Computed values

LaYZn2Ga2 in P3m1
functional: r²SCAN
principal EFG component Vzz at the La site: -2.73 ×10²¹ V/m²
(Vxx − Vyy)/Vzz at the La site: 0.00
magnitude of e²qQ/h at the La site: 13.6 MHz
La NQR frequency ν_NQR (highest line): 2.92 MHz
principal EFG component Vzz at the Y site: -1.98 ×10²¹ V/m²
(Vxx − Vyy)/Vzz at the Y site: 0.00

AgZnScCl6 in P-31c
functional: r²SCAN
conduction-band effective mass: 4.90 mₑ

K2NaPuF8 in I4/mmm
functional: r2SCAN+U
magnitude of e²qQ/h at the Na site: 1.38 MHz
Na NQR frequency ν_NQR (highest line): 0.691 MHz
principal EFG component Vzz at the F site: 8.46 ×10²¹ V/m²
(Vxx − Vyy)/Vzz at the F site: 0.16

ErVF6 in Fm-3m
functional: r2SCAN+U shifted to the HSE06 gap
absorption threshold for vertical transitions at α = 10 μm⁻¹: 7.57 eV
direct absorption coefficient at 589 nm: 0.00 per μm
ideal solar cell efficiency for a 0.5 μm thick absorber with direct absorption only: 0.3 %

CoBe4Ga in F-43m
functional: r²SCAN
distance to the convex hull: 0.0 meV/atom
E_coh per atom: 3.98 eV per atom
crystal density: 5.20 g/cm³

C12H8ClFN4O7 in P-1
functional: r2SCAN+rVV10
carbon 2p occupation number per atom: 2.5
centroid of the occupied C 2p PDOS (E_VBM = 0): -4.90 eV
hydrogen 1s occupation number per atom: 0.6
centroid of the occupied H 1s PDOS (E_VBM = 0): -6.46 eV
oxygen 2p occupation number per atom: 4.4
centroid of the occupied O 2p PDOS (E_VBM = 0): -3.60 eV

HoNi2Si2 in I4/mmm
functional: r²SCAN
CIELAB lightness L*: 70
CIE 1976 a* coordinate: 8
yellowness (b*): 4
chroma in the CIE L*a*b* colour space: 9

Na3GaP2 in Ibam
functional: r²SCAN
gallium 4s occupation number per atom: 1.0
centroid of the occupied Ga 4s PDOS (E_VBM = 0): -6.74 eV
gallium 4p occupation number per atom: 2.0
phosphorus 3p occupation number per atom: 4.3
centroid of the occupied P 3p PDOS (E_VBM = 0): -1.50 eV

Mg4Co7Sb6 in Im-3m
functional: r²SCAN
minimum cobalt–antimony bond distance d_min: 2.57 angstrom
minimum magnesium–cobalt bond distance d_min: 2.91 angstrom

CoNiP in Pnma
functional: r²SCAN
cobalt 3d occupation number per atom: 8.0
DOS-weighted average of E − EF over occupied Co 3d states: -1.84 eV
nickel 3d occupation number per atom: 8.8
DOS-weighted average of E − EF over occupied Ni 3d states: -2.98 eV
phosphorus 3p occupation number per atom: 3.8
DOS-weighted average of E − EF over occupied P 3p states: -6.05 eV

Sr2YGaCr2O7 in Ima2
functional: r2SCAN+U
magnetic moment per atom: 0.00 μB per atom

CaAu8 in I4/mmm
functional: r²SCAN
average volume per atom: 18.4 Å3/atom

Zr2TiIr9 in P4/mmm
functional: r²SCAN
B0: 299 GPa

TeSeBr in Cmcm
functional: r2SCAN+rVV10
average QTAIM charge of Te: 0.78 e
average QTAIM charge of Se: -0.35 e
average QTAIM charge of Br: -0.43 e

NbCoSn in F-43m
functional: HSE06
computed minimum direct band gap: 1.69 eV
computed SOC-corrected band gap: 1.41 eV
computed minimum direct band gap with spin-orbit coupling: 1.53 eV

K2ZrSnSe4 in P2/m
functional: r2SCAN+rVV10
average volume per atom: 27.8 Å3/atom

CaLaCuFeO6 in Pc
functional: r2SCAN+U
minimum iron–oxygen bond distance d_min: 1.90 angstrom
minimum copper–oxygen bond distance d_min: 1.99 angstrom
minimum calcium–oxygen bond distance d_min: 2.37 angstrom
minimum lanthanum–oxygen bond distance d_min: 2.42 angstrom

BaSn3S4 in Pm
functional: r2SCAN+rVV10
electron effective mass along the b axis: 0.20 mₑ
effective mass of electrons at an angle of 12° to the normal of the (100) plane: 0.35 mₑ
electron effective mass along a direction 12° from [001]: 2.4 mₑ

wurtzite cobalt(II) oxide in P63mc
functional: r2SCAN+U
shear modulus: 34.8 GPa
Young modulus: 96.6 GPa
Poisson's ratio: 0.39
crystal density: 5.21 g/cm³
bulk modulus under hydrostatic loading: 144 GPa
universal anisotropic index: 0.16
experiment: CoO (Fm-3m): Young's modulus = 170 GPa (before the drop near the Néel temperature), density = 6.46 g/cm³, bulk modulus = 180 GPa; CoO (rock salt, Fm-3m): shear modulus = 72 GPa (single crystal, 300 K, Hill average from single-crystal constants, resonance), Poisson's ratio = 0.328 (single crystal, 300 K, Hill average from single-crystal constants, resonance)

C18H10F2N2O4 in P-1
functional: r2SCAN+rVV10 shifted to the HSE06 gap
computed excess of the optical onset over the energy gap: 0.12 eV
absorption threshold for vertical transitions at α = 10 μm⁻¹: 2.70 eV
direct absorption coefficient at 589 nm: 0.00 per μm
ideal solar cell efficiency for a 0.5 μm thick absorber with direct absorption only: 15.7 %

RbMgPdCl6 in C2
functional: r2SCAN+rVV10
ΔEf: -1.54 eV per atom

Ca6AgIn2 in P-3m1
functional: r²SCAN
average volume per atom: 31.0 Å3/atom

SbF3 in Imm2
functional: HSE06
computed electronic band gap: 6.63 eV
experiment: SbF3 (Ama2): optical gap = 4.3 eV (UV-vis-NIR absorption edge)

Ca2Y5Fe2 in Cmce
functional: r²SCAN
3d-projected local density of states at the Fermi level per eV per calcium atom: 0.57
4d-projected local density of states at the Fermi level per eV per yttrium atom: 0.87
3d-projected local density of states at the Fermi level per eV per iron atom: 0.68